Simulation summary

| Crystal | Symmetry | System | Functional | Mean atomic volume [Å³/atom] | measured |
|---|---|---|---|---|---|
| Ga3AlP4 | Pmm2 | - | DFT-r2SCAN | 20.3 | - |
| Ba2AuO2I | R-3m | - | PET-OMAD-S (machine-learned potential) | 28.0 | - |
| ferruccite (NaBF4) | Cmcm | at 4.5 GPa | PBE0 | 10.8 | NaBF4 (Cmcm) at ambient pressure: volume 12.11 Å³/atom (diffraction) |
| SnGe | P-6m2 | uniaxial strain ∥ [0001]: -2% | PET-OMat-S (machine-learned potential) | 29.7 | - |
| InAl2P2Bi | P3m1 | - | DFT-PBEsol | 25.0 | - |
| Bi2In2S5O | P1 | - | DFT-PBEsol | 22.9 | - |
| Ta2WRu | Fm-3m | - | M06-SX | 16.3 | - |
| LiO | P42/mnm | - | r2SCAN-L | 9.5 | LiO (P63/mmc): volume 8.47 Å³/atom (diffraction) |
| K2SnZn2Te4 | C2/m | - | HISS | 33.1 | - |
| AlLaNi2As2 | P-3m1 | - | r2SCAN+rVV10 | 16.6 | - |
| Cd2SeTe | R3m | - | DFT-PBEsol | 31.2 | - |
| CdZn3Se4 | P-4m2 | -0.75% equibiaxial strain in (110) | DFT-PBEsol | 23.6 | - |
| Pd7In | I4/mmm | uniaxial strain ∥ [100]: +3% | DFT-PBEsol | 15.1 | - |
| Y3Zr2TiN6 | C2/m | - | PET-OMAD-S (machine-learned potential) | 12.4 | - |
| GaAl2P2As | I-4m2 | - | PET-MAD-S 1.6 (machine-learned potential) | 21.2 | - |
| Zn2Ge2P3Sb | C2 | uniaxial strain ∥ [010]: -3.6% | DFT-HSE06 | 21.7 | - |
| CsRbNa2S2 | P4mm | - | MACE-MPA-0+D3(BJ) (machine-learned potential) | 28.3 | - |
| BaSr2Mg | P4/mmm | - | OFR2 | 47.3 | - |
| MgCdZn3Te5 | Imm2 | - | DFT-PBEsol | 30.2 | - |
| Nb2Tl | I4/mmm | - | DFT-HSE06 | 19.5 | - |
| TlPbI3 | I4/mcm | - | DFT-PBEsol | 43.9 | TlPbI3 (Cmcm): volume 40.81 Å³/atom (diffraction) |
| LaCoO3 | R-3c | - | DFT-r2SCAN | 11.0 | LaCoO3 (Pm-3m): volume 11.15 Å³/atom (diffraction) |
| Mg2CdZnSeS3 | Cm | - | DFT-r2SCAN | 23.3 | - |
| AgMgZnGaS4 | I-4 | - | DFT-HSE06 | 21.5 | - |
| Rb2NaIrF6 | Fm-3m | - | ωB97X | 15.8 | - |
| Sn2GeSi | Pmm2 | uniaxial strain ∥ [010]: -2.25% | GFN1-xTB (tight binding) | 27.5 | - |
| YAl3O6 | R3 | uniaxial strain ∥ [0001]: +1.5% | DFT-HSE06 | 9.7 | - |
| HfZn5 | Cmmm | - | DFT-PBEsol | 15.1 | - |
| NbW2Mo9 | Immm | -0.75% biaxial strain in the (010) plane | DFT-PBEsol | 15.4 | - |
| Cu2HgSnSTe3 | Cm | at 3 GPa | DFT-r2SCAN | 26.5 | - |
| CsK2ScP2O8 | P-3m1 | uniaxial strain ∥ [11-20]: +2.4% | DFT-r2SCAN | 14.9 | unstrained CsK2ScP2O8 (P-3m1): volume 14.72 Å³/atom (293 K, diffraction) |
| B5P2AsBiSb | P1 | - | DFT-PBEsol | 14.5 | - |